formula	space group	system	experiment	theory	remark	result
HfNiAgAl	F$\bar{4}$3m	lattice parameters set to TiNiAgAl values	-	GGA-PBEsol	-	net moment 0.00 μB/atom
BeTe	F-43m	+6.75% shear strain between [110] and [001]	unstrained BeTe (zinc blende, F-43m): smallest direct gap 4.1 eV (300 K, optical reflection)	GGA-PBEsol	-	theoretical smallest direct gap 2.782 eV
Ba2MnO3	P-3m1	-	-	HSE06	-	theoretical band gap 2.68 eV
D022 VPt$_3$	-	↑↓↑↓ spin stacking of (001) planes	VPt3 (I4/mmm): volume 14.58 Å³/atom (diffraction)	GGA-PBEsol	-	volume 14.4 Å³/atom
Li$_2$HAsS$_4$	P1	-	-	HSE06	-	theoretical smallest direct gap 3.175 eV; hole mass (harmonic mean over directions) 1.484 m_e
YScGe	I4/mmm	on the lattice of YNbGe	-	SCAN	-	density of states within about 0.2 eV of the Fermi level 1.179 states/eV per atom
Be$_2$Sn$_2$P$_3$Sb	C2	-	-	GGA-PBEsol	-	bulk modulus 70 GPa
BaPbBr	R$\bar{3}$m	-	-	vdW-DF3-opt1	-	volume 36.7 Å³/atom
TiNb$_4$	I4/m	under an applied pressure of 1.5 GPa	-	GGA-PBEsol	-	volume 17.1 Å³/atom
NiIn$_5$	P4/mmm	-	-	WC	-	energy of formation 0.03 eV/atom
VGe$_2$	P6$_2$22	-	-	PBEsol+DMFT	-	largest lasting moment of a d shell in the paramagnet 0.312 μB; largest instantaneous moment of a d shell 1.909 μB; mass enhancement of the quasiparticles 1.300
NaZnBi	P4/nmm	-	-	PET-MAD-S 1.6 (machine-learned potential)	-	energy of formation -0.29 eV/atom
FeHf$_2$Si$_2$	Immm	-	-	GGA-PBEsol	-	volume 15.1 Å³/atom
Mg$_4$CdHgS$_6$	P2/m	-	-	HSE06	-	energy of formation -1.15 eV/atom
Mg$_2$Cd$_3$S$_4$Te	R3m	-	-	GGA-PBEsol	-	volume 25.8 Å³/atom
Ga$_2$Se$_2$Te	I4$_1$md	(100) plane strained biaxially by +1%, remaining dimensions unchanged	-	HSE06	-	theoretical band gap 2.58 eV
BNH$_5$Cl	Cmc2$_1$	-	volume 10.29 Å³/atom (150 K, diffraction)	HSE06+D3	-	volume 10.0 Å³/atom
wurtzstannite Cu$_2$HgGeS$_4$	-	under an applied pressure of 4 GPa	-	HSE06	-	longest distance from Ge to its first shell of neighbours 2.213 Å; change in volume -4.836 %
wurtzite-stannite Cu$_2$MnGeSe$_4$	-	-	-	MACE-MPA-0 (machine-learned potential)	-	volume 22.9 Å³/atom
Hf2InO	P63/mmc	-	-	TPSS	doubtful: it includes the strain energy of another functional's geometry	energy of formation -1.28 eV/atom
TaNiGa	P$\bar{6}$2m	-	-	r²SCAN	-	energy of formation -0.35 eV/atom
Ag5Au3	P4/mmm	-	-	PET-MAD-S 1.6 (machine-learned potential)	-	bulk modulus 96 GPa
KFeO6I	P312	at 5 GPa	-	M08-SO	-	largest spin moment on one atom 2.280 μB; median energy of the optical transitions 12.83 eV
Lu$_2$FeO$_4$	I4/mmm	-	-	PBEsol+SOC	-	net moment 0.35 μB/atom
V$_4$ZnC$_2$As	P$\bar{6}$m2	+1.5% strain applied along the [11$\bar{2}$0] axis	-	r2SCAN+D3(BJ)-ATM	-	theoretical band gap 0.00 eV
PtNiAl$_2$	P4/mmm	P4/mmm atomic arrangement with 33% mixed pairs	-	RPA@r2SCAN	-	energy relative to the Fm-3m order 36.86 meV/atom
MgTiO$_3$	P4mm	-	MgTiO3 (geikielite, R-3): band gap 3.7 eV	GW (G0W0 from PBE)	-	theoretical smallest direct gap 5.075 eV
Mg$_4$Pd$_3$In	P4/mmm	+2.4% strain applied along the [001] axis	-	GGA-PBEsol	doubtful	energy relative to the unstrained cell 0.364 meV/atom
LiCdInSe$_3$	Cm	(010) in-plane biaxial strain of +1%	-	HSEsol	-	mean electron mass 0.17 m_e
CrIr$_2$Rh	P4/mmm	-	-	TM	-	net moment 0.32 μB/atom
Hf$_5$CrN$_6$	C2/m	-	-	HSE06	not the ground state	net moment 0.23 μB/atom
HfSi5N8	I-4	-	-	r²SCAN	-	theoretical band gap 3.96 eV